Calculated properties

compound; symmetry; system; measured; functional; remark; result
cubic HfO2; Fm-3m; -; HfO2 (phase not stated): band gap 6.0 eV; GGA-PBEsol; -; theoretical band gap 3.74 eV
ReZrS₂Te₂; No. 187; -; -; PBE+D3(BJ); -; formation energy -0.71 eV per atom
bct Sn; No. 139; -; Sn (phase not stated): Debye temperature 200 K (metallic tin); r²SCAN; -; elastic Debye temperature 137.9 K
Al₂GaInP₄; No. 8; -4.5% biaxial strain in the (001) plane, other dimensions held; -; LDA; -; electron effective mass 0.32 electron masses
Cd2SnZnO4; Pmm2; -; -; PBE+D3; -; hole mass (harmonic mean over directions) 4.211 m_e
CdCu₂; No. 194; -2% uniaxial strain along [11-20]; unstrained CdCu2 (MgNi2 type, P63/mmc): a = 5, c = 16.17 Å; GGA-PBEsol; -; "lattice constant a 4.976 Å; lattice constant c 15.97 Å; density 9.426 g/cm³; mean distance to the nearest neighbour 2.578 Å; shortest distance from Cu to its first shell of neighbours 2.407 Å; longest distance from Cu to its first shell of neighbours 2.911 Å"
Al₃GaO₆; No. 155; -; Al3GaO6 (alloy, R-3c): band gap 7.88 eV (film, XPS energy-loss onset); r²SCAN; -; theoretical band gap 5.61 eV
NiLa₂O₄; No. 69; +1.5% shear strain between [110] and [001]; unstrained NiLa2O4 (phase not stated): ordered moment 1.68 μB (for Ni, neutron diffraction); r²SCAN; -; largest spin moment on one atom 1.505 μB
BN; P-6m2; +4.5% biaxial strain in the (0001) plane, other dimensions held; -; r2SCAN+rVV10; doubtful; hole mass (harmonic mean over directions) 1.015 m_e
GaIn₃P₄; No. 215; -; -; GGA-PBEsol; without LO-TO splitting; highest zone-center phonon 327 cm⁻¹
Ni₂GeTi; No. 59; -; -; GGA-PBEsol; -; lowest optical phonon at the zone centre (negative if imaginary) 96.28 cm⁻¹
TiScN₂; No. 123; P4/mmm order with 22% unlike pairs; -; PET-OMat-S (machine-learned potential); -; formation energy -1.86 eV per atom
Fe₂Cr₂Li₃O₈; No. 12; -; -; PBE+U; -; "lattice constant a 10.26 Å; lattice constant b 5.972 Å; lattice constant c 5.940 Å; β of the conventional cell 125.1 °"
Ti₂NbHfSi₄; No. 47; -; -; GGA-PBE; -; density of states within about 0.2 eV of the Fermi level 0.581 states/eV per atom
GeZrO4; Pmmn; -; -; GGA-PBE; -; hole mass (harmonic mean over directions) 1.709 m_e
ZnMgO₂; No. 26; -2% uniaxial strain along [100]; -; PET-OMat-S+D3(BJ) (machine-learned potential); -; "energy relative to the unstrained cell 2.015 meV/atom; uniaxial stress, positive in tension -2.721 GPa"